| compound | space group | case | theory | remark | result | experimental value |
|---|---|---|---|---|---|---|
| Ga3Al4P7 | R3 | neutral P-on-Al antisite (site 2 of 2), 28-atom cell, from the pure elements | SCAN+rVV10 | doubtful: it includes the strain energy of another functional's geometry | defect formation enthalpy ΔH_f 3.65 eV | - |
| wurtzite MgTe | - | substitutional titanium on the magnesium site, 1 of 24 replaced | PBEsol | - | net spin magnetisation per cell 2 μ_B; max. atomic spin moment m_s 1.594 μ_B | - |
| cubic V2HfO7 | Pa-3, cubic | - | r2SCAN+D3(BJ)-ATM | - | formation energy from the elements -2.90 eV atom⁻¹ | - |
| Bi4Sc2Ba3 | C2/m, monoclinic | (010) surface, 9.9 Å thick layer | r2SCAN | - | calculated VBM–CBM gap 0.64 eV | - |
| MoFe4Rh | F-43m | - | MACE-MPA-0 (machine-learned potential) | - | volume 12.2 Å3/atom | - |
| V8Ti5 | R-3m, rhombohedral | neutral oxygen at an interstitial site, supercell of 52 atoms, under titanium-rich conditions | MS0 | doubtful: it includes the strain energy of another functional's geometry | defect formation enthalpy ΔH_f -5.21 eV | - |
| Zn3Ag2Rh | P4/mmm, tetragonal | - | r2SCAN | - | D(E) averaged from about 0.4 eV below to about 0.4 eV above E_F 0.245 states/eV per atom; G_VRH 45.47 GPa; VRH Young's modulus 121.2 GPa; elastic stiffness coefficient c11 171.1 GPa; elastic stiffness coefficient c12 100.9 GPa; elastic stiffness coefficient c13 104.4 GPa | - |
| V5Pd | C2/m | - | r2SCAN | - | a-axis length 4.376 Å; b-axis lattice constant 12.27 Å; unit cell dimension c 3.001 Å | - |
| MgCd7Se3Te5 | Cm | - | r2SCAN | - | a-axis length 14.74 Å; b-axis lattice constant 9.011 Å; unit cell dimension c 7.814 Å | - |
| Al4InAs3Sb2 | Cm, monoclinic | (010) surface, 8.4 Å thick layer | r2SCAN | - | surface energy γ 0.66 J/m² | - |
| Cd4ZnSeTe4 | Cm | (010) surface, 8.9 Å film | r2SCAN+D4 | doubtful: it includes the strain energy of another functional's geometry | surface energy γ 0.35 J/m² | - |
| thortveitite (Sc2Si2O7) | C2/m | - | PBEsol | - | volumetric mass density 3.387 g/cc; ⟨d_NN⟩ 1.715 Å; a-axis length 6.487 Å; b-axis lattice constant 8.502 Å; unit cell dimension c 4.702 Å; β angle of the conventional unit cell 102.6 deg | density 3.3 g/cm³ (thortveitite), a = 6.503, b = 8.498, c = 4.682 Å (structure refinement, on the paper's own axes) |